Q: What does DFT-PBEsol give for As1 Nb1 P3 W1 (Cm)?
A: The V/N is 15.5 Å3/atom.

Task: estimate the AM05 result for O4 Sc1 Ta1 (I-4m2).
Answer: V/N 13.2 Å3/atom

Task: estimate the DFT-r2SCAN result for TiWSiGe (Pmm2).
Answer: V/N 15.1 Å3/atom

Q: What does DFT-PBEsol give for Mn1 Zn6 (Cmmm) (remark: doubtful)?
A: The V/N is 14.4 Å3/atom.

Task: estimate the DFT-PBEsol result for O3 Pb1 Zr1 (I4/m).
Answer: V/N 16.9 Å3/atom
When O3 Pb1 Zr1 (Pbam) is measured, the volume is 14.25 Å³/atom (300 K, diffraction).

Q: What does GFN1-xTB (tight binding) give for Pb5SSeTe3 (I4mm) (+1.6% uniaxial strain along [001])?
A: The V/N is 28.4 Å3/atom.

Q: What does DFT (LDA) give for Hf1 S1 Se1 (P3m1) (uniaxial strain ε = +4.5% along [0001])?
A: The V/N is 22.9 Å3/atom.

Task: estimate the PET-OMat-S (machine-learned potential) result for rutile VO2 (P42/mnm) (remark: doubtful: it relaxed to a cell whose proportions differ from the given one's by over 8%).
Answer: V/N 10.3 Å3/atom
In experiments on VO2 (P42/mnm), the volume is 9.77 Å³/atom (diffraction).

Q: What does PET-OMat-S (machine-learned potential) give for Ge2 Ni1 Pd1 (Pmn21) (uniaxial strain ε = +2.4% along [010])?
A: The V/N is 15.3 Å3/atom.

Q: What does DFT-PBE give for ZnIn4GeN6 (Cm)?
A: The V/N is 14.5 Å3/atom.

Task: estimate the DFT (LDA) result for Co3 Fe4 Pd1 (Im-3m).
Answer: V/N 11.2 Å3/atom

Task: estimate the PET-MAD-S 1.6 (machine-learned potential) result for Al2 N6 Sc3 Y1 (Cm) (uniaxial strain ε = -1% along [001]).
Answer: V/N 11.3 Å3/atom